| Crystal | Space group | System | observed | Functional | Remark | Result |
|---|---|---|---|---|---|---|
| HfZrS4 | P2/m | -2% biaxial strain in the (100) plane | - | PBE+D3(BJ) | - | hole effective mass (harmonic mean over directions) 0.392 m0; strain energy per atom 9.261 meV/atom; mean biaxial stress (tension positive) -3.533 GPa |
| Ti3Co3Ge2Si | P-6 | +1% biaxial strain in the (0001) plane | - | DFT (PBEsol) | - | electronic density of states near the Fermi level (within about 0.2 eV) 0.841 states/eV per atom; strain energy per atom 2.268 meV/atom; mean biaxial stress (tension positive) 2.620 GPa |
| PTaO4 | Cmmm, orthorhombic | ε_[010] = +3%, uniaxial | - | DFT (PBEsol) | - | maximum first-shell bond length around oxygen 1.756 Å; mean strain normal to the load axis -0.393 % |
| Bi2FeAlO6 | R3 | - | - | MACE-MPA-0 (machine-learned potential) | without LO-TO splitting | top zone-centre optical mode 616 cm⁻¹ |
| NbBiBa2O6 | Amm2, orthorhombic | at a pressure of 5 GPa | - | r2SCAN meta-GGA | doubtful: the k-mesh, or the interpolation on it, may be too coarse | maximum first-shell bond length around oxygen 2.213 Å; ΔV/V_0 -6.061 % |
| PbMg | Pmma, orthorhombic | -1.5% biaxial strain parallel to (001) | - | DFT (PBEsol) | - | maximum first-shell bond length around magnesium 3.805 Å; ε_⊥ (normal to the (001) plane) 1.092 % |
| ZnCd2SSe2 | Cm, monoclinic | +2% equibiaxial strain in (100), other strain components zero | - | SevenNet-0 (machine-learned potential) | - | strain energy per atom 6.858 meV/atom; mean biaxial stress (tension positive) 2.000 GPa |
| GaBC | P-6m2, hexagonal | - | - | r2SCAN meta-GGA | doubtful | V/N 10.9 Å³/atom |
| RuPd2Pt3Si3 | Amm2 | - | - | r2SCAN meta-GGA | - | electronic density of states near the Fermi level (within about 0.2 eV) 0.421 states/eV per atom |
| AuCs2F4 | I4/mmm, tetragonal | +1.2% biaxial strain parallel to (001) | - | PET-MAD-S 1.6 (machine-learned potential) | - | V/N 22.3 Å³/atom |
| Ag2PbGeTe4 | Ama2 | -2.4% biaxial strain in the (001) plane | - | r2SCAN meta-GGA | - | hole effective mass (harmonic mean over directions) 0.226 m0; strain energy per atom 5.809 meV/atom; mean biaxial stress (tension positive) -1.181 GPa |
| MgHg2Te3 | P3m1, trigonal | - | - | AM05 | - | formation energy from the elements -0.39 eV/atom |
| Mo3TiS4Se4 | Pmm2, orthorhombic | - | - | DFT-LDA | - | formation energy from the elements -0.93 eV/atom |
| Al2B3N5 | C2 | - | - | DFT-LDA | - | V/N 7.4 Å³/atom |
| BaCaTi2O6 | P4mm | - | - | DFT (PBE) | doubtful | effective mass of electrons 0.71 m0 |
| Cu3NaOS | R3m, rhombohedral | - | - | DFT (PBE) | doubtful | hole effective mass (harmonic mean over directions) 1.133 m0 |
| ZnMg4O5 | C2/m, monoclinic | - | - | DFT (PBEsol) | - | effective mass of electrons 0.31 m0 |
| InGa3As3Sb | Cm | +4.5% uniaxial strain along [001] | - | DFT-LDA | - | V/N 25.8 Å³/atom |
| Mg3H4O5 | P-3m1, trigonal | uniaxial [1-100] strain of +2.4%, laterally clamped | - | PBE+D3(BJ) | - | calculated VBM–CBM gap 3.91 eV |
| Ga3InSe4 | P3m1, trigonal | ε_[11-20] = +1.5%, uniaxial | - | PBE0@PBE | - | calculated minimum direct band gap 1.774 eV |
| BN (boron nitride) | P-6m2, hexagonal | - | BN (F-43m): volume 5.91 Å³/atom (diffraction) | GFN1-xTB (tight binding) | - | V/N 9.2 Å³/atom |
| Sr3In3Si2TaO14 | P321, trigonal | - | - | r2SCAN meta-GGA | - | lowest zone-center optical phonon frequency (negative if imaginary) -88.17 cm⁻¹ |
| Ti5Hf3Si8 | Pmm2, orthorhombic | at a pressure of 20 GPa | - | DFT-LDA | - | V/N 13.3 Å³/atom |
| MoWS3Se | P3m1, trigonal | - | - | GFN1-xTB (tight binding) | - | V/N 17.7 Å³/atom |